Simulation summary

Task: estimate the r²SCAN+rVV10 result for LiPbF3 [R-3].
Answer: shear modulus 12 GPa and Young's modulus 31 GPa

Q: What does PET-MAD, anharmonic (SCPH), static frequency at 300 K, on a structure that the potential relaxed and DFT didn't give for SnBiBaTlTe5 [Cmc2_1] (temperature: 300)?
A: The static frequency of the lowest optical mode at Γ at 300 K by SCPH in a learned potential is 14 cm⁻¹.

Q: What does DFT (r2SCAN) give for ThGdAsO2 [Cmce]?
A: The magnetic moment is 0.0 μB per atom.

Q: What does r²SCAN+U give for OsCrSr2O6 [P4/mbm]?
A: The density is 7.17 g/cm³, the energy above competing phases is 43 meV/atom and the states at Fermi level is 0.08 per eV per atom.

Q: What does r²SCAN+rVV10 give for Al4Co2Cs3F21 [Cmcm]?
A: The density is 4.06 g/cm³, the energy above competing phases is 33 meV/atom and the cohesive energy is 4.83 eV/atom.

Task: estimate the DFT (r2SCAN) result for PbF3 [P42/mcm].
Answer: density 6.91 g/cm³ and cohesive energy 3.66 eV/atom

Task: estimate the DFT (r2SCAN) result for CuAlTe2 [I-42d].
Answer: magnetic moment 0.0 μB per atom

Task: estimate the isotropic Eliashberg theory in PBEsol result for Zn2RbSb2 [I4/mmm].
Answer: superconducting temperature by isotropic Eliashberg theory 0.0 K

Task: estimate the hybrid DFT (HSE06) result for TaLaON2 [Ima2].
Answer: computed least direct gap 2.46 eV
In the lab, TaLaON2 (alloy, Imma) shows a band gap of 2.0 eV (optical measurement).

Q: What does r²SCAN+rVV10 give for BiTlCs2Sb2 [Pmn2_1]?
A: The formation energy is -0.4 eV per atom.

Q: What does DFT (r2SCAN) give for La9Ni2As6Te2 [R-3m]?
A: The density is 6.24 g/cm³, the energy above competing phases is -9 meV/atom, the cohesive energy is 5.10 eV/atom and the states at Fermi level is 0.22 per eV per atom.

Q: What does DFT (r2SCAN) give for NiMgP [Pnma] (NM calculation)?
A: The formation energy is -0.7 eV per atom.